21R-SiC / WC / harmonic mean of the directional hole effective masses: 0.634 m₀ [experiment: SiC (alpha, wurtzite, P63mc): hole mass = 1 m_e (300 K)]
ordered MnS0.5Se0.5 (C222) / GGA-PBE (remark: doubtful) / harmonic mean of the directional hole effective masses: 1.686 m₀
Pb4S2SeTe (Pmm2) / TASK / harmonic mean of the directional hole effective masses: 0.195 m₀
ordered Hf0.5Zr0.5S2 (P2/m) / GGA-PBE / harmonic mean of the directional hole effective masses: 0.638 m₀
MgCdZn3S5 (R3m) / GGA-PBEsol / harmonic mean of the directional hole effective masses: 0.506 m₀
Cs2AgBiBr6 (Fm-3m) / GGA-PBEsol / harmonic mean of the directional hole effective masses: 0.344 m₀
Zn2SiGeAs4 (Pc) / LDA / harmonic mean of the directional hole effective masses: 0.137 m₀
YGaAlN3 (Cm), uniaxial [100] strain of +1.5% / mBJ / harmonic mean of the directional hole effective masses: 1.380 m₀
GaTe, 2D sheet / optB88-vdW / harmonic mean of the directional hole effective masses: 1.729 m₀
Bi3AsSeTe5 (Cm) / mBJ (remark: doubtful) / harmonic mean of the directional hole effective masses: 0.406 m₀
monoclinic InGaO3, (001)-plane biaxial strain: -0.8% / LDA (remark: doubtful) / harmonic mean of the directional hole effective masses: 3.485 m₀
In2GaYN4 (Pm), 3 GPa / GLLB-SC (remark: doubtful) / harmonic mean of the directional hole effective masses: 0.449 m₀
orthorhombic tridymite (SiO2) (C2221), uniaxial ε_[010] = +4.5%, ε_⊥ = 0 / revPBE (remark: doubtful) / harmonic mean of the directional hole effective masses: 7.912 m₀
Hf2N2S (P63/mmc), (0001)-plane biaxial strain: -4.5% / r²SCAN+rVV10 / harmonic mean of the directional hole effective masses: 0.427 m₀
Cd2Zn3S3Se2 (R3m) / GGA-PBEsol / harmonic mean of the directional hole effective masses: 0.283 m₀
ordered W0.5Mo0.5O3, 2D sheet / GGA-PBE / harmonic mean of the directional hole effective masses: 1.238 m₀
alpha-MnSO4, (100)-plane biaxial strain: +1.5% / LDA / harmonic mean of the directional hole effective masses: 1.230 m₀ / max. atomic spin moment m_s: 4.834 Bohr magnetons [experiment: MnSO4 (Cmcm): ordered moment = 4.8 μB (for Mn, at 4.2 K, by neutron diffraction, on a polycrystal)]
SnSi2C3 (I-4m2), (001)-plane biaxial strain: +2.4% / GGA-PBEsol / harmonic mean of the directional hole effective masses: 0.429 m₀ / strain energy: 13.87 meV/atom / half-trace of the in-plane stress tensor (compression negative): 7.573 GPa
Ca2AlAsO6 (Fm-3m), at 6 GPa / GGA-PBEsol / harmonic mean of the directional hole effective masses: 0.896 m₀
In2AsPO8 (C2) / GGA-PBEsol (remark: doubtful) / harmonic mean of the directional hole effective masses: 4.994 m₀
CsCaH3 (Pm-3m), -1% biaxial strain in the (111) plane / r²SCAN+D4 / harmonic mean of the directional hole effective masses: 0.884 m₀ / strain energy: 0.736 meV/atom / half-trace of the in-plane stress tensor (compression negative): -0.620 GPa
AlB2N3 (Cmc21), 4 GPa / GGA-PBE / harmonic mean of the directional hole effective masses: 1.225 m₀
W2MoO9 (Cmmm), (010)-plane biaxial strain: +1% / GGA-PBE (remark: doubtful: the gap is so narrow that the bands may be inverted) / harmonic mean of the directional hole effective masses: 1.981 m₀
strontianite (SrCO3) (Pnma), on the lattice of CaCO3 / PBEsol+D3 / harmonic mean of the directional hole effective masses: 2.101 m₀
AlB7N8 (Cm), 4 GPa / PBE+D3(BJ) (remark: doubtful) / harmonic mean of the directional hole effective masses: 1.073 m₀
ScGaO3 (R32), on the lattice of ScAlO3 / GGA-PBE (remark: doubtful) / harmonic mean of the directional hole effective masses: 2.429 m₀
NaAuF4 (I4/mcm) / GLLB-SC (remark: doubtful) / harmonic mean of the directional hole effective masses: 2.644 m₀
vacancy-ordered double perovskite Cs2PbCl6 / r²SCAN (remark: doubtful) / harmonic mean of the directional hole effective masses: 1.757 m₀
GeBiSbS4 (R3m) / LDA (remark: doubtful: the gap is so narrow that the bands may be inverted) / harmonic mean of the directional hole effective masses: 0.243 m₀
Y3ScO6 (P3m1) / GGA-PBE / harmonic mean of the directional hole effective masses: 0.985 m₀
TiO2(B), (010)-plane biaxial strain: +1.2% / GGA-PBEsol (remark: doubtful) / harmonic mean of the directional hole effective masses: 4.103 m₀ [experiment: unstrained TiO2 (anatase, I41/amd): hole mass = 0.8 m_e]
HfSiC2 (P3m1) / GLLB-SC (remark: doubtful) / harmonic mean of the directional hole effective masses: 0.625 m₀